Simulation summary

Q: What does r²SCAN give for Mn₂OsN(101̄2) (#187) (ISPIN = 1)?
A: The γ_surf is 3.3 J/m^2.

Q: What does Meep, on r²SCAN+rVV10 with the gap of HSE06 give for Li₂InGa₂Ge₂As (#156)?
A: The WGP ER (λ = 365 nm) is 55.0 dB and the WGP transmission T (λ = 365 nm) is 59 %.

Q: What does PBEsol give for ZnZr₂WO₈(105) (#121)?
A: The γ_surf is 0.9 J/m^2.

Task: estimate the r²SCAN+rVV10 with the gap of HSE06, with independent particles result for InSb₃O₆ (#206).
Answer: film extinction coefficient at 193 nm 0.92 and film n at 193 nm 2.22

Task: estimate the r²SCAN+U result for TlCuO (#139).
Answer: V/N 19 Å³/atom

Q: What does r²SCAN+rVV10 give for GaSi₂Se(011̄6) (#164) (remark: may be polar)?
A: The γ_surf is 1.1 J/m^2.

Task: estimate the HSE06 result for ordered Hg₀.₅Cd₀.₂₅Zn₀.₂₅Se (#111).
Answer: calculated band-gap energy 0.8 eV

Task: estimate the r²SCAN result for Ca122 (CaFe₂As₂) (#139).
Answer: magnetic moment 0.0 μ_B/atom

Task: estimate the r²SCAN result for Ca3LaO4 (I4132).
Answer: calculated band-gap energy 0.0 eV

Task: estimate the r²SCAN result for zinc-blende ZnSe (F-43m).
Answer: shear modulus 30 GPa and tensile modulus 78 GPa
Experiment gives it a shear modulus of 29.1 GPa and a Young's modulus of 69.6 GPa.

Q: What does an optimally tuned hybrid (PBE-based) give for NaCd₂AlTe₄ (#31)?
A: The tuned short-range Fock exchange fraction α is 38.4 % and the ⟨r²⟩ − ⟨r⟩² of the Wannier function used for tuning is 2.95 Å².

Task: estimate the r²SCAN result for SnGe₂O₆ (#150).
Answer: shear modulus 126 GPa and tensile modulus 321 GPa

Q: What does r²SCANh give for alpha-magnesium sesquicarbide?
A: The magnetic moment is 0.0 μ_B/atom.

Q: What does r²SCAN give for FeCo6Ni3 (P4/mmm)?
A: The V/N is 11 Å³/atom.

Q: What does r²SCAN give for Be₂SiS₄ (#31)?
A: The V/N is 17 Å³/atom.

Task: estimate the HSE06 result for TiSn5O12 (P-421m).
Answer: formation energy per atom -1.9 eV per atom